Simulation summary

W2Nb (Cmcm, no. 63), +2.4% biaxial strain in the (100) plane, other dimensions held / DFT (r2SCAN) / mean nearest-neighbour distance 2.773 angstrom / min. Nb–1NN distance 2.820 angstrom / maximum distance from Nb to its first-shell neighbors 2.871 angstrom
YCo2Si2 (I4/mmm, no. 139), on the lattice of CaCo2Si2 / SG4 / average DOS within approximately ±0.2 eV of the Fermi level 0.556 states/eV per atom
Ca2BeN2 (I4/mmm, no. 139) / DSH+SOC / theoretical band gap 2.54 eV
ZrPt2 (I4/mmm, no. 139) / HISS / average DOS within approximately ±0.2 eV of the Fermi level 0.371 states/eV per atom / average electron speed at the Fermi level 4.833 10⁵ m/s
In4GaPAs4 (Imm2, no. 44), -2.4% uniaxial strain along [010] / HISS / theoretical band gap 1.03 eV
Ca3Zn5S5Se3 (P3m1, no. 156) / PET-OMat-S+D3(BJ) (machine-learned potential) / cell volume per atom 24.4 Å3/atom
CsRbSe (P4/nmm), on the lattice of CsKSe / DFT (PBEsol) / theoretical band gap 1.99 eV
SrZn2Ag3 (P6/mmm, no. 191) / MACE-MPA-0 (machine-learned potential) / stiffness matrix element C44 25.11 GPa / νH 0.301 / longitudinal acoustic velocity (polycrystalline average) 3.425 km/s / vt (polycrystal) 1.827 km/s / elastic-constant Debye temperature TD 219.3 K
Zn2SSe (Pmm2) / DFT (r2SCAN) / a-axis lattice constant 3.910 angstrom / b 3.910 angstrom / cell parameter along the c axis 16.57 angstrom / calculated density 4.756 g/cm³ / mean nearest-neighbour distance 2.380 angstrom
AgInSnO4 (I-4) / hybrid DFT (HSE06) / ΔEf -1.11 eV atom⁻¹
CdZnSn2O6 (R3, no. 146) / BEEF-vdW / theoretical smallest direct gap 1.233 eV
In4Al4NAs7 (R3m, no. 160), at 3 GPa / DFT (r2SCAN) (remark: without LO-TO splitting) / highest Γ-point phonon frequency 722 cm⁻¹
TiCrSe2 (P-31m) / DFT (PBEsol) (remark: doubtful) / cell volume per atom 16.8 Å3/atom
SrLa3Zn2 (P4/mmm, no. 123) / PET-OMAD-S (machine-learned potential) / cell volume per atom 30.8 Å3/atom
NbNi3 (Pmmn, no. 59), +1.6% biaxial strain in the (010) plane, other dimensions held / DFT (PBEsol) / wavenumber of the lowest-lying optical phonon at the Brillouin zone centre (negative if imaginary) 133.6 cm⁻¹
Cu3Au-type Mn3Ge, +2.4% uniaxial strain along [001] / hybrid DFT (HSE06) (remark: doubtful; without LO-TO splitting) / highest Γ-point phonon frequency 225 cm⁻¹
NiSi2 (Pnnm, no. 58) / hybrid DFT (HSE06) / average DOS within approximately ±0.4 eV of the Fermi level 0.238 states/eV per atom
Ta3Mo (P4/mmm, no. 123) / hybrid DFT (HSE06) / average DOS within approximately ±0.4 eV of the Fermi level 0.926 states/eV per atom
MgHgZn2Te3Se (Cm) / hybrid DFT (HSE06) / theoretical band gap 1.70 eV
MgLa2GeO6 (C2/m) / rVV10 (remark: doubtful: it includes the strain energy of another functional's geometry) / ΔEf -3.04 eV atom⁻¹
GaAl3P3As (Pmm2, no. 25) / DFT (PBEsol) (remark: without LO-TO splitting) / highest Γ-point phonon frequency 453 cm⁻¹
LiCa2NSe (P4/mmm, no. 123) / SCAN+rVV10 / cell volume per atom 18.4 Å3/atom
Sr4AsBiO (I4mm, no. 107) / r2SCAN+D3(BJ)-ATM / ε(0) 18.7
SrCaZn2Cl8 (I-4, no. 82), +3.6% shear strain between [001] and [110] / MACE-MPA-0+D3(BJ) (machine-learned potential) / strain energy 1.049 meV atom⁻¹ / tangential stress 0.380 GPa
NaCaAs (F-43m, no. 216) / PET-OMat-S (machine-learned potential) / ΔEf -0.86 eV atom⁻¹
AgCu2AsSe4 (I-42m) / MACE-MPA-0 (machine-learned potential) / stiffness matrix element C44 16.17 GPa / νH 0.372 / longitudinal acoustic velocity (polycrystalline average) 3.545 km/s / vt (polycrystal) 1.601 km/s / elastic-constant Debye temperature TD 187.5 K
Mg2La2Pd (I4/mmm, no. 139), -1.5% biaxial strain in the (001) plane / PET-MAD-S 1.6 (machine-learned potential) / cell volume per atom 26.4 Å3/atom
hcp Ru (P63/mmc, no. 194), +1% uniaxial strain along [1-100] / DFT (PBEsol) / cell volume per atom 13.4 Å3/atom; vs expt.: unstrained Ru (P63/mmc): volume = 13.55 Å³/atom (diffraction)
WMoN (P4/nmm, no. 129) / r2SCAN+SOC / cell volume per atom 11.9 Å3/atom
SrCaMgSe3 (C2/c, no. 15) / AM05 / ΔEf -1.70 eV atom⁻¹
BaSrAg4S4 (C2/m) / DFT-LDA / Γ-point frequency of the computational cell's topmost phonon branch 281.9 cm⁻¹ / E_mix (ref. SrAg2S2 and BaAg2S2, both P-3m1) 6.868 meV atom⁻¹
InGaV2O8 (C2/m, no. 12) / DFT (PBEsol) (remark: doubtful) / directionally averaged hole effective mass (harmonic mean) 1.875 m0